DFT (PBEsol) run on Cd4Hg3S2Se5 [R3m] finished: mean atomic volume = 21.9 A^3/atom
PET-OMAD-S (machine-learned potential) run on In2Ga2BSb5 [R3m] finished: mean atomic volume = 28.6 A^3/atom
rev-vdW-DF2 run on ZrMoN2 [P-6] finished: mean atomic volume = 11.7 A^3/atom
PET-OMat-S (machine-learned potential) run on MoCu2Al [P4/mmm] finished: mean atomic volume = 13.3 A^3/atom
DFT (PBEsol) run on Ge5Si3C6 [Cm], (001)-plane biaxial strain: +2% finished: mean atomic volume = 13.1 A^3/atom
Stillinger-Weber (force field) run on Cd2Zn2SSe3 [R3m] finished: mean atomic volume = 24.3 A^3/atom
DFT (r2SCAN) run on CuGaOSe [P3m1], under 2.5 GPa pressure finished: mean atomic volume = 16.5 A^3/atom
DFT (PBEsol) run on Au2InSb [P4/mmm] finished: mean atomic volume = 22.4 A^3/atom
mBEEF run on cubic perovskite barium bismuthate finished: mean atomic volume = 16.8 A^3/atom [measured: BaBiO3 (C2/m): volume 16.42 Å³/atom (diffraction)]
EAM (force field) run on Co4Ni3Cu [P2/m], uniaxial strain ε = -2% along [010] finished: mean atomic volume = 11.0 A^3/atom
BLYP run on Hf6RuRh [I4/mmm] finished: mean atomic volume = 20.4 A^3/atom
rVV10 run on C8H4N2Se2 [P21/c], under 1 GPa pressure finished: mean atomic volume = 11.6 A^3/atom
DFT (PBEsol) run on Ti8C2N3 [C2/m], under 12 GPa pressure finished: mean atomic volume = 11.0 A^3/atom
DFT (PBEsol) run on SmAuGe [Cmc21], (0001)-plane biaxial strain: -3% finished: mean atomic volume = 21.7 A^3/atom
PET-OMat-S (machine-learned potential) run on Ba2Ir3Pt [C2/m] finished: mean atomic volume = 21.2 A^3/atom
DFT-LDA run on CaSn2Bi2 [R-3m], (10-10)-plane biaxial strain: -2% finished: mean atomic volume = 29.7 A^3/atom
PET-OMat-S (machine-learned potential) run on TaNbO5 [Pm] finished: mean atomic volume = 14.3 A^3/atom
PET-MAD-S 1.6 (machine-learned potential) run on Ga6P3AsSb2 [P3m1] finished: mean atomic volume = 23.4 A^3/atom
MACE-MPA-0 (machine-learned potential) run on CCoTS [Fmm2], uniaxial strain ε = -2% along [010] finished: mean atomic volume = 19.4 A^3/atom [measured: unstrained Cu2CoSnS4 (I-42m): volume 19.63 Å³/atom (diffraction)]
r2SCAN+D3(BJ) run on Hf3PtS4Te4 [P2/m], (100)-plane biaxial strain: +2% finished: mean atomic volume = 27.2 A^3/atom
DFT (PBEsol) run on TlFeCl6 [R-3] finished: mean atomic volume = 23.2 A^3/atom
hybrid DFT (HSE06) run on Y3CuSe6 [P-1], uniaxial strain ε = +1% along [001] finished: mean atomic volume = 25.3 A^3/atom
DFT (r2SCAN) run on MgLa2ZrO6 [R-3], (0001)-plane biaxial strain: +1% finished: mean atomic volume = 13.3 A^3/atom
hybrid DFT (HSE06) run on Ni5LiP [P4/mmm], +4.5% uniaxial strain along [110] (remark: doubtful: the cells may be in different spin or electronic states, so their differences needn't come from the stated change) finished: mean atomic volume = 11.5 A^3/atom